According to B3LYP, KCaCO3F (space group P-6m2) has a calculated E_gap of 6.33 eV.

According to GGA-PBEsol, AuSb₂ (gold diantimonide) (space group Fm3̄m, cubic) (remark: doubtful) has a ⟨v_F⟩ of 11.19 10⁵ m/s.

Experimentally, HfSiO4 (I41/amd) has a formation enthalpy of -2050 kJ/mol (powder, 298 K, drop solution calorimetry). At the GGA-PBEsol level, HfSiO4 (space group R-3m) (remark: doubtful: it includes the strain energy of another functional's geometry) shows a heat of formation of -3.00 eV atom⁻¹.

According to GGA-PBEsol, Sc4TiN4P (space group Cm) (-4.5% biaxial strain in the (100) plane, other dimensions held) has a mean density of states in a window of roughly ±0.2 eV centred on E_F of 0.201 states/eV per atom, a strain energy of 75.75 meV per atom and an avg. in-plane stress (+ = tension) of -24.29 GPa.